First-principles data

## Sc4Se3Te3 [P2/m]
PBE+D3(BJ) results
mean distance d_avg of the 6 nearest atoms from the Sc site: 2.813 Å

## FePtPdNi [Pmmm], +1% uniaxial strain along [001]
optB86b-vdW results
net magnetic moment μ: 1.16 μB per atom

## CsSnI2Br perovskite [P4/mmm, No. 123], ε = +2% along [100], all other strain components zero
DFT (PBEsol) results
remark: doubtful
total energy per atom referenced to zero strain: 2.238 meV per atom

## ordered Ga0.25Al0.75N [Cm, No. 8], under biaxial strain of -0.5% in the (001) plane
PET-OMAD-S (machine-learned potential) results
total energy per atom referenced to zero strain: 0.605 meV per atom
average in-plane stress (tensile positive): -1.831 GPa

## Ca6Sb3Br2Cl [P31m, No. 157]
vdW-DF2 results
volume: 37.4 Å³ per atom

## Cu3NbSe2S2 [Cmm2, No. 35], under biaxial strain of +0.5% in the (001) plane
MACE-MPA-0 (machine-learned potential) results
total energy per atom referenced to zero strain: 0.312 meV per atom
average in-plane stress (tensile positive): 0.442 GPa

## ordered Ge1.5Si1.5N4 [C2, No. 5]
HSE06@PBE results
theoretical smallest direct gap: 4.651 eV

## AgAu2N [P4/mmm, No. 123]
DFT-LDA results
theoretical bandgap energy: 0.00 eV

## NbH [I4/mmm], -1.5% biaxial strain in the (001) plane
r2SCAN meta-GGA results
electronic density of states near the Fermi level (within about 0.2 eV): 0.467 states/eV per atom
⟨v_F⟩: 5.121 10⁵ m/s
total energy per atom referenced to zero strain: 4.283 meV per atom
average in-plane stress (tensile positive): -3.965 GPa

## CaLaAuSi3 [Amm2, No. 38], under biaxial strain of -1.5% in the (001) plane
r2SCAN meta-GGA results
remark: doubtful
electronic density of states near the Fermi level (within about 0.4 eV): 0.370 states/eV per atom
total energy per atom referenced to zero strain: 4.842 meV per atom

## Sr3ZrTi2O9 [Cmmm, No. 65], under biaxial strain of -0.75% in the (001) plane
r2SCAN meta-GGA results
volume: 12.6 Å³ per atom

## In2WO6 [P42/mnm, No. 136], under biaxial strain of +2% in the (001) plane
DFT (PBE) results
ε_⊥ (normal to the (001) plane): -1.247 %

## Al3P2As [Imm2, No. 44]
PBE+D3(BJ) results
remark: doubtful: it includes the strain energy of another functional's geometry
E_f: -0.52 eV/atom

## tetragonal ZrOS [P4/nmm], +1% biaxial strain in the (001) plane
DFT (PBE) results
ε_⊥ (normal to the (001) plane): -0.760 %

## Ge2C [P3m1], at 6 GPa
DFT (PBEsol) results
remark: doubtful: the k-mesh, or the interpolation on it, may be too coarse
average distance from each atom to its closest neighbor: 2.071 Å
longest center-to-vertex distance in the Ge coordination polyhedron: 2.685 Å

## HfN [P63/mmc, No. 194], ε = +1.6% along [0001], all other strain components zero
r2SCAN meta-GGA results
remark: without LO-TO splitting
ω_max(Γ): 622 cm⁻¹

## Li3InGa2S6, 2D form
HSE06 hybrid DFT results
theoretical smallest direct gap: 3.567 eV

## ordered Cd0.5Zn0.5S [P-4m2, No. 115]
PET-OMat-S (machine-learned potential) results
E_f: -0.72 eV/atom

## LiAgGeS3 [P21, No. 4]
HSE03 results
theoretical smallest direct gap: 2.452 eV

## ordered Sn0.1Si0.4Ge0.5 [R3m, No. 160], uniaxial strain ε = -1.6% along [0001]
DFT (PBE) results
electronic density of states near the Fermi level (within about 0.2 eV): 0.055 states/eV per atom

## rock-salt ZnO, uniaxial strain ε = -1% along [110]
SevenNet-l3i5+D3(BJ) (machine-learned potential) results
remark: without LO-TO splitting
ω_max(Γ): 235 cm⁻¹
experimental value: ZnO (P63mc): highest zone-centre phonon = 552 cm⁻¹ (the silent B1 mode, at 10 K, by inelastic neutron scattering, on a single crystal)

## ordered W0.25Mo0.75S2 [Cm, No. 8]
vdW-DF-C09 results
hole effective mass (harmonic mean over directions): 0.661 m_0

## AuNiPdGe [P3m1, No. 156], lattice parameters set to AuNiPdSn values
LAK results
remark: doubtful
electronic density of states near the Fermi level (within about 0.2 eV): 0.422 states/eV per atom
⟨v_F⟩: 4.913 10⁵ m/s

## Li2Zn [P6/mmm, No. 191]
DFT (PBEsol) results
compression modulus: 33 GPa